* CsInSe2 (I-42d): r2SCAN+rVV10 cell volume per atom 35.1 Å^3/atom
* CaPbCu2Te3 (Pnma, no. 62): r2SCAN+rVV10 cell volume per atom 27.8 Å^3/atom
* SrCu2Sb2 (P4/nmm, no. 129): DFT-r2SCAN flat-surface absorptance averaged over the solar spectrum 49 %, plasmonic quality factor −ε1/ε2 at 633 nm 0.00, optical reflectance for 633 nm light 31 %, daylight transmittance at a film thickness of 10 nm 34 %
* chalcopyrite BeSiAs2 (I-42d): DD-RSH-CAM with spin-orbit coupling calculated electronic band gap 1.58 eV
* BaBeTiO4 (P3): DFT-r2SCAN cell volume per atom 13.9 Å^3/atom
* LaRhIn2 (Cmcm, no. 63): DFT-r2SCAN cell volume per atom 23.2 Å^3/atom [lab value: volume = 22.85 Å³/atom (diffraction)]
* Li5AuN2 (P-3m1, no. 164): DFT-HSE06 calculated electronic band gap 0.93 eV
* CdTc2O8 (cadmium pertechnetate) (P-3m1, no. 164): DFT-HSE06 calculated direct gap Eg^dir 4.96 eV
* L21 Cu2ZrAl: linear response in PBEsol total EPC strength 0.38
* MoZnGa4 (I4/mmm, no. 139): DFT-r2SCAN ΔHf -0.09 eV per atom
* beta-germanium disulfide: DFT-HSE06 calculated direct gap Eg^dir 3.47 eV
* NaSrCoH4 (I-4m2): DFT-HSE06 calculated electronic band gap 0.57 eV
* K2MnBr2F4 (C2/m, no. 12): r2SCAN+U, at 0 K, by one route spontaneous polarization Ps 0.0 μC/cm²
* BaTe2O5 (P2/c, no. 13): DFT-r2SCAN ΔHf -1.68 eV per atom
* Ga3Sb2H3 (P21): r2SCAN+D4 net magnetic moment μ 0.00 μB/atom
* MoTeSe (Pnnm, no. 58): HSE06+D3 net magnetic moment μ 0.00 μB/atom